crystal; symmetry; case; method; remark; result; lab value
gallium sesquisulfide; I41md, tetragonal; Al_Ga, sublattice concentration 1/16; r2SCAN; -; ΔE_sub -1.1 eV; -
Hf4RhPd(100); Cmmm, orthorhombic; film 9.2 angstroms in thickness; r2SCAN; -; work function 4.0 eV; -
Ra4Mg4Sb3PH4; P3m1; -; HSE06; -; "direction-averaged hole mass m_h (harmonic mean) 0.480 m₀; mixing energy relative to RaMgPH and RaMgSbH in the P3m1 structure 5.221 meV/atom"; -
BeHgZnTe3(010); Imm2, orthorhombic; film 8.5 angstroms in thickness; HSE06; -; calculated energy band gap 2.0 eV; -
CuAgB2Se4; I-4, tetragonal; -; r2SCAN; -; "density ρ 5.846 g/cc; mean nearest-neighbour distance 2.193 Å; unit cell dimension a 5.521 Å; unit-cell parameter c 9.486 Å; mean bond length at the Cu site for 4-fold coordination 2.454 Å; mean bond length at the Ag site for 4-fold coordination 2.569 Å"; -
Cs6OTe2; P-3, trigonal; I_Te, sublattice concentration 1/6; HSE06; doubtful; net spin magnetisation per cell 1 μB; -
NiTi; P31m, trigonal; -; WC; -; "average DOS within approximately ±0.4 eV of the Fermi level 1.105 states/eV per atom; spin polarization near E_F 9.18 %; largest single-site spin moment (m_max) 0.297 μB"; -
La4Sn3; I-43d, cubic; Al_Sn, sublattice concentration 1/12; PBEsol; -; ΔE_sub 1.7 eV; -
ZnNbF6; R-3, rhombohedral; -; PBEsol; -; "average DOS within approximately ±0.2 eV of the Fermi level 1.702 states/eV per atom; modulus of rigidity (Hill average) 19.20 GPa; aggregate Young's modulus Y (VRH) 42.76 GPa; elastic stiffness coefficient c11 36.63 GPa; elastic stiffness coefficient c12 -7.71 GPa; elastic stiffness coefficient c13 20.18 GPa"; -
Fe3Co5; R-3m, rhombohedral; -; PBEsol; -; "average DOS within approximately ±0.4 eV of the Fermi level 0.984 states/eV per atom; spin polarization near E_F -65.83 %; largest single-site spin moment (m_max) 2.729 μB"; -
Hf2Zn3Al3; Pmmm, orthorhombic; Ga_Zn (next to 4 Al, 4 Hf and 4 Zn), sublattice concentration 1/12; PBEsol; -; average DOS within approximately ±0.4 eV of the Fermi level 0.278 states/eV per atom; -
Ba2ZnIn(110); Fm-3m, cubic; film 5.8 angstroms in thickness; AM05; -; average DOS within approximately ±0.2 eV of the Fermi level 1.081 states/eV per atom; -
NbNiCuAl; F-43m, cubic; Al_Nb[0], cell size N_atoms = 32; vdW-DF; -; average DOS within approximately ±0.4 eV of the Fermi level 0.484 states/eV per atom; -
Ba3Pd2Ga2(100); Immm, orthorhombic; film 8.7 angstroms in thickness; HSE12; -; average DOS within approximately ±0.2 eV of the Fermi level 0.562 states/eV per atom; -
Ti2SnN(11-20); P63/mmc, hexagonal; film 4.7 angstroms in thickness; HSE03; -; average DOS within approximately ±0.2 eV of the Fermi level 0.533 states/eV per atom; -
lanthanum orthovanadate(100); P4/nbm, tetragonal; film 11.5 angstroms in thickness; PBEsol; -; E_vac − E_CBM 4.2 eV; -
Zr4BTe4; C2/m, monoclinic; Se_Te (4-fold site), sublattice concentration 1/12; optPBE-vdW; -; average DOS within approximately ±0.4 eV of the Fermi level 0.371 states/eV per atom; -
MgMnF4; P21/c, monoclinic; O_F (next to 1 Mg and 2 Mn), sublattice concentration 1/24; r2SCAN+rVV10; -; "net spin magnetisation per cell 1 μB; largest single-site spin moment (m_max) 4.406 μB"; -
potassium chromite; P63/mmc, hexagonal; -; PBEsol; not the ground state; average volume per atom 12 Å3/atom; KCrO2 (R-3m): volume = 11.97 Å³/atom (diffraction)
Ga4BNP4; Cm, monoclinic; -; HSE06; -; "calculated largest eigenvalue gap in the neighborhood of the Fermi level 1.230 eV; calculated E_LUMO − E_HOMO 1.230 eV"; -
MoNi14Ge; P4/mmm; Pt substituting for Ni (site 4 of 5), 1 in 28; PBEsol; -; "average DOS within approximately ±0.4 eV of the Fermi level 1.419 states/eV per atom; net spin magnetisation per cell 7.36 μB; largest single-site spin moment (m_max) 0.608 μB"; -
Ge2SSe; P3m1, trigonal; S_Se[0] (site 1 of 3), supercell size: 48 atoms, reference: pure elements; MACE-MPA-0 (machine-learned potential); -; formation enthalpy 0.0 eV; -
PtAgCu6; P4/mmm; neutral Ag vacancy, 32-atom cell, from the pure elements; r2SCAN; -; formation enthalpy 1.4 eV; -
HfZrGe2; R-3m, rhombohedral; V_Zr[0], cell size N_atoms = 28; PBEsol; -; average DOS within approximately ±0.4 eV of the Fermi level 0.371 states/eV per atom; -
L12 TaCo3; -; Mn_Ta, sublattice concentration 1/8; r2SCAN; -; "average DOS within approximately ±0.4 eV of the Fermi level 0.710 states/eV per atom; spin polarization near E_F -74.83 %; net spin magnetisation per cell 21.94 μB; largest single-site spin moment (m_max) 3.555 μB"; -
ScHfNi(001); Pnma, orthorhombic; film 3.8 angstroms in thickness; HSE06; -; work function 2.7 eV; -
RbK3Na2As2; P3m1, trigonal; V_Rb[0], cell size N_atoms = 32; r2SCAN+D4; -; "net spin magnetisation per cell 0.999 μB; largest single-site spin moment (m_max) 0.111 μB"; -
Ta3TiVC5; R3m; Zr substituting for Ta (site 3 of 3), 1 in 12; HSE06; doubtful: the cells may differ in a second way, such as a distortion that only some of them made, so their differences needn't come from the stated change; average DOS within approximately ±0.4 eV of the Fermi level 0.234 states/eV per atom; -
NbZnGa(001); P4/nmm, tetragonal; film 13.6 angstroms in thickness; r2SCAN; -; work function 4.3 eV; -
Ta3W3Si2Ge; P-62m; -; r2SCAN; -; average volume per atom 16 Å3/atom; -
Pt2Cu5Ge; Pbam; -; HISS; -; average DOS within approximately ±0.4 eV of the Fermi level 0.221 states/eV per atom; -
MgCu6Zn6; P6/mmm, hexagonal; Mg_Zn[0] (15-fold site), supercell size: 39 atoms, reference: pure elements; HSE06; doubtful: it includes the strain energy of another functional's geometry; formation enthalpy -0.1 eV; -